GeSiO4 (space group P21/c), on the lattice of SnSiO4 by r²SCAN => calculated VBM–CBM gap 1.00 eV
PtFeNi6 (space group Fm-3m), +0.75% biaxial strain in the (001) plane by PBEsol => calculated VBM–CBM gap 0.00 eV
AgCuIn2Se4 (space group Fmm2) by HSE06 => calculated VBM–CBM gap 0.54 eV [experimental value: AgCuIn2Se4 (alloy, I-42d): band gap = 1.09 eV (film, 300 K, optical transmission)]
Al5GaP6 (space group P31m), -1.6% biaxial strain in the (0001) plane by HSE06 => calculated VBM–CBM gap 2.41 eV
rutile stannic oxide by PBE0 => calculated VBM–CBM gap 3.10 eV [experimental value: band gap = 3.5 eV (n-type electrode)]
Al4As3Sb (space group R3m) by HSEsol => calculated VBM–CBM gap 1.26 eV
Ge5Si3 (space group Cm) by LDA => calculated VBM–CBM gap 0.17 eV
MgZnAl4O8 (space group F-43m), +1.5% equibiaxial strain in (001) by PBE0@PBE => calculated VBM–CBM gap 6.75 eV
HfZr3Se8 (space group P-3m1), +1.5% equibiaxial strain in (0001) by LDA (VWN) (remark: doubtful: the gap is so narrow that the bands may be crossed or inverted) => calculated VBM–CBM gap 0.03 eV
SrSnZr2O6 (space group P4/mmm) by PBE => calculated VBM–CBM gap 2.82 eV
TiSn3S2Se6 (space group P3m1), at 4.5 GPa by r²SCAN (remark: doubtful: the gap is so narrow that the bands may be crossed or inverted) => calculated VBM–CBM gap 0.11 eV
SnSiS2Se2 (space group C2), +4.5% biaxial strain in the (001) plane by HSE06@PBE => calculated VBM–CBM gap 2.59 eV